Calculated properties

Li2HPS4 (space group P1) was studied in r2SCAN, where its volume equals 19 Å3/atom.
Within MACE-MPA-0 (machine-learned potential), tetragonal InCuSiTe<sub>4</sub> (space group I-4) is found to have a volume of 32 Å3/atom.
trigonal GeSc<sub>4</sub>Se<sub>7</sub> (space group P-3m1) (+2.25% strain applied along the [11-20] axis) was studied in r²SCAN+rVV10, where its volume equals 24 Å3/atom.
trigonal Ge<sub>3</sub>Si<sub>2</sub>C (space group P3m1) was studied in r2SCAN, where its volume equals 18 Å3/atom.
Within MS-PBEl, Pb2ScO3F (space group P4/nmm) is found to have a volume of 16 Å3/atom.
Within r2SCAN, KLa2MnO5 (space group Immm) (spins parallel) is found to have a volume of 15 Å3/atom.
hexagonal SnPtU (space group P-62m) (+1.5% strain applied along the [1-100] axis) was studied in PBEsol, where its volume equals 21 Å3/atom. When unstrained SnPtU (F-43m) is measured, the volume is 24.14 Å³/atom (diffraction).
Ti8CoPd3 (space group P4/mmm) (+2% biaxial strain in the (110) plane) was studied in MACE-MPA-0 (machine-learned potential), where its volume equals 16 Å3/atom.
orthorhombic MgB<sub>4</sub> (space group Pnma) (+1.2% (100) biaxial strain) was studied in r2SCAN, where its volume equals 9 Å3/atom. In the lab, unstrained MgB4 (Pnma) shows a volume of 9.04 Å³/atom (diffraction).
orthorhombic AgMgRbTe<sub>2</sub> (space group Cmme) was studied in LDA, where its volume equals 31 Å3/atom.
cubic PtN<sub>2</sub> (space group Pa-3) (+0.8% (001) biaxial strain) was studied in r²SCAN+D3(BJ)+SOC, where its volume equals 9 Å3/atom.
rhombohedral Mn<sub>2</sub>Ag<sub>2</sub>NiO<sub>6</sub> (space group R3) was studied in PBEsol, where its volume equals 11 Å3/atom.